compound  symmetry  case  experimental value  theory  volume per atom [Å³/atom]
CuPt-ordered AsIn2P  -  -  -  DFT-LDA  26.2
GaO3Sc  Cm  -  -  MACE-MPA-0 (machine-learned potential)  11.7
hexagonal Bi2Ge2Te5  -  ε_biax = -1.5% in the (0001) plane  -  rev-vdW-DF2  30.8
AlGaN4Y2  P2/m  -  -  GGA-PBEsol  11.6
Ag6InSn  Pmm2  ε_biax = +1.5% in the (100) plane  -  GGA-PBE  20.2
MoW3  P2/m  ε_biax = -0.8% in the (100) plane  -  EAM (force field)  15.7
Si3Sr5  I4/mcm  -  volume 32.17 Å³/atom (298 K, diffraction)  PET-OMat-S (machine-learned potential)  32.5
SrNi2AuGa  P4/nmm  -  -  GGA-PBE  18.8
SSeTa  P3m1  -  -  optB88-vdW  21.2
AlMo2Re2Zn  Cm  ε_biax = +2.4% in the (100) plane  -  PET-OMAD-S (machine-learned potential)  14.7
ClGa2N  P-6m2  -  -  r2SCAN+rVV10  19.9
AlAs2Ga5P4  Cm  ε_biax = -1.5% in the (100) plane  -  PET-OMat-S+D3(BJ) (machine-learned potential)  20.7
Na2Si2O5  Ccc2  +0.5% biaxial strain in the (001) plane  unstrained Na2Si2O5 (P21/c): volume 12.80 Å³/atom (diffraction)  GGA-PBE  14.3
GePt2Si  P4/mmm  -  -  AM05  15.2
GeSi2  C2/m  -  -  Tersoff (force field)  20.8
Li4SrN2  I41/amd  -  -  PET-MAD-S 1.6+D3(BJ) (machine-learned potential)  13.5